Crystal & Symmetry & Case & Theory & Remark & Result & experiment \\
\hline
In$_3$Ga$_2$AlP$_6$ & Cm & - & r²SCAN & - & m$_e$* 0.13 m0 & - \\
hexagonal iron telluride & - & +1% [0001] uniaxial strain & PBE+rVV10L & - & magnetic moment 0.7 μB per atom & - \\
Sc5GaN6 & P4/mmm & -2% biaxial strain in the (001) plane & GGA-PBEsol & - & lattice constant a 3.083 Å; c lattice constant 13.45 Å; volumetric mass density 4.918 g/cm^3; avg. NN distance r$_{NN}$ 2.179 Å; shortest N–X distance (X in the first shell) 2.176 Å; longest N–X distance (X = first-shell neighbor) 2.284 Å & - \\
TaSiAs & P4/nmm & - & r²SCAN & - & cell volume per atom 16 Å^3/atom & volume 16.03 Å³/atom (diffraction) \\
AuHO2 & - & sheet, +1.5% uniaxial strain along a shortest lattice vector & GGA-PBE & doubtful & conduction band minimum below the vacuum level 5.1 eV & - \\
MoSeTe & P-3m1 & (0001) plane strained biaxially by -1.2% & rev-vdW-DF2 & - & cell volume per atom 22 Å^3/atom & - \\
TiCuAl & P3m1 & - & EAM (force field) & - & cell volume per atom 16 Å^3/atom & - \\
moschelite (mercurous iodide) & - & external pressure of 1 GPa & GLLB-SC & - & hole eff. mass (directional harmonic avg.) 0.486 m0 & - \\
SrSe$_2$ & I4/mcm & - & SevenNet-0 (machine-learned potential) & - & elastic stiffness c44 12.41 GPa; Voigt-Reuss-Hill Poisson ratio ν$_{VRH}$ 0.368; longitudinal sound speed in the polycrystalline material 3.323 km/s; v$_t$ (polycrystal) 1.516 km/s; Debye temperature from elastic constants 166.6 K & - \\
ordered W$_{0.5}$Mo$_{0.5}$Te$_2$ & Pm & - & HSEsol & - & calculated energy band gap 0.0 eV & - \\
ScVC$_2$ & R-3m & - & PET-OMat-S (machine-learned potential) & without LO-TO splitting & top zone-centre optical mode 679 cm^-1 & - \\
B2 CuZr & - & -0.5% [110] uniaxial strain & GGA-PBEsol & - & cell volume per atom 17 Å^3/atom & - \\
C7Si & P3m1 & - & r²SCAN & - & volumetric mass density 3.418 g/cm^3; avg. NN distance r$_{NN}$ 1.575 Å; lattice constant a 2.664 Å; c lattice constant 8.866 Å; average C-site bond length (4 nearest neighbors) 1.626 Å & - \\
cubic lanthanum aluminate & - & +1% [110] uniaxial strain & GGA-PBE & - & m$_e$* 0.59 m0 & - \\
δ2-molybdenum mononitride & - & - & GGA-PBEsol & - & lattice constant a 2.826 Å; c lattice constant 5.640 Å; volumetric mass density 9.358 g/cm^3; avg. NN distance r$_{NN}$ 2.157 Å; closest interatomic contact involving molybdenum 2.157 Å & MoN (hexagonal): density 9.2 g/cm³ (298 K) \\
Sn$_2$C$_5$Si & R3m & - & r²SCAN & - & average DOS within approximately ±0.2 eV of the Fermi level 0.055 states/eV per atom & - \\